First-principles data

KIn5S8 [C2/m], neutral In interstitial, 28-atom cell | HSE06 | calculated largest Eg near the Fermi energy 1.610 eV | calculated E_LUMO − E_HOMO 0.000 eV
ScAuO3 [Cmmm, #65], neutral Au vacancy (site 2 of 2), 30-atom supercell | r2SCAN | calculated largest Eg near the Fermi energy 0.862 eV | calculated E_LUMO − E_HOMO 0.862 eV
In2AsSb [Pm, #6] | HISS | calculated largest Eg near the Fermi energy 0.312 eV | calculated E_LUMO − E_HOMO 0.312 eV [measured: InAs0.50Sb0.50 (alloy, zinc blende, F-43m): band gap = 0.11 eV (film, 5 K, magneto-infrared transmission)]
β-diarsenic tritelluride, Cr dopant on a Te site (3-fold site), site fraction 1/21 | HSE06 (remark: doubtful: the moment doesn't fit the electron count, so bands are partly filled on this k-mesh) | calculated largest Eg near the Fermi energy 0.339 eV | calculated E_LUMO − E_HOMO 0.000 eV | cell spin magnetic moment 3.75 Bohr magnetons | largest atomic spin magnetic moment 3.583 Bohr magnetons [measured: undoped As2Te3 (amorphous): optical gap = 0.83 eV (298 K, Tauc gap)]
Cd6STe5 [C222, #21] | LDA | calculated largest Eg near the Fermi energy 0.440 eV | calculated E_LUMO − E_HOMO 0.440 eV
SrRuIrO6 [P312, #149], neutral interstitial O, 27-atom supercell | r2SCANh (remark: doubtful) | calculated largest Eg near the Fermi energy 1.153 eV | calculated E_LUMO − E_HOMO 1.153 eV | cell spin magnetic moment 3 Bohr magnetons | largest atomic spin magnetic moment 1.929 Bohr magnetons
In5GaP4Sb2 [Cm, #8], neutral antisite Sb on the In sublattice (site 3 of 5), 36-atom supercell | HSE06 | calculated largest Eg near the Fermi energy 0.609 eV | calculated E_LUMO − E_HOMO 0.609 eV
In4Al3P6As [R3m], Hg substituting for In (site 1 of 4), 1 in 12 | r2SCAN | calculated largest Eg near the Fermi energy 1.268 eV | calculated E_LUMO − E_HOMO 0.000 eV
SrGeBr4 [C2], Li substituting for Ge, 1 in 6 | HSE06 | calculated largest Eg near the Fermi energy 2.753 eV | calculated E_LUMO − E_HOMO 0.818 eV | cell spin magnetic moment 1 Bohr magnetons | largest atomic spin magnetic moment 0.235 Bohr magnetons
CuHg2GaTe4 [I-42m, #121] | M06 | calculated largest Eg near the Fermi energy 1.088 eV | calculated E_LUMO − E_HOMO 1.088 eV
tetragonal perovskite lead(II) titanate, As dopant on a Ti site, site fraction 1/8 | r2SCAN+rVV10 | calculated largest Eg near the Fermi energy 0.967 eV | calculated E_LUMO − E_HOMO 0.669 eV
Rb4RhO5 [I4, #79], F dopant on an O site (site 1 of 2), site fraction 1/15 | DD-r2SCANH (remark: doubtful) | calculated largest Eg near the Fermi energy 1.224 eV